Measurements on GaN (P63mc) find a formation enthalpy of -130 kJ/mol (a quantity whose measured values have been debated).
Q: What does r2SCAN give for zinc-blende GaN in F-43m?
A: The E_form is -0.6 eV/atom.

Q: What does SCAN give for CrGa4 in Im-3m?
A: The E_form is -0.1 eV/atom.

Task: estimate the r2SCAN result for VRh3 in P6_3/mmc.
Answer: E_form -0.4 eV/atom

Q: What does HSE06 give for Ga2CO in I-42d?
A: The E_form is -0.6 eV/atom.

Q: What does MACE-MPA-0 (machine-learned potential) give for La4Pt4Sb3As in Imm2?
A: The E_form is -1.2 eV/atom.

Task: estimate the SCAN+rVV10 result for CdGeSe2 in P4/mmm.
Answer: E_form -0.4 eV/atom

Q: What does HSE06 give for Ge4As7N in R3?
A: The E_form is 0.3 eV/atom.

Q: What does rev-vdW-DF2 give for TiTe3 in Cmcm (remark: doubtful: it includes the strain energy of another functional's geometry)?
A: The E_form is -0.5 eV/atom.

Q: What does HSE06 give for RhPt5 in C2/m?
A: The E_form is 0.0 eV/atom.

Q: What does LDA give for CsAcS2 in P6_3/mmc?
A: The E_form is -2.0 eV/atom.

Q: What does r2SCAN give for LaZn2Al2 in I4/mmm?
A: The E_form is -0.5 eV/atom.

Q: What does AM05 give for K2Ag2SeTe in P-6m2 (remark: doubtful: it includes the strain energy of another functional's geometry)?
A: The E_form is -0.6 eV/atom.

Q: What does r2SCAN give for Ag4S5O in C2 (remark: doubtful)?
A: The E_form is 0.2 eV/atom.

Q: What does r2SCAN give for NbCo2Zn in Fm-3m?
A: The E_form is -0.1 eV/atom.

Q: What does r2SCAN+D4 give for NaLi2Lu3S6 in C2/m?
A: The E_form is -2.2 eV/atom.

Q: What does HSE06 give for PtNiSi2 in P4mm (remark: doubtful: it includes the strain energy of another functional's geometry)?
A: The E_form is -0.6 eV/atom.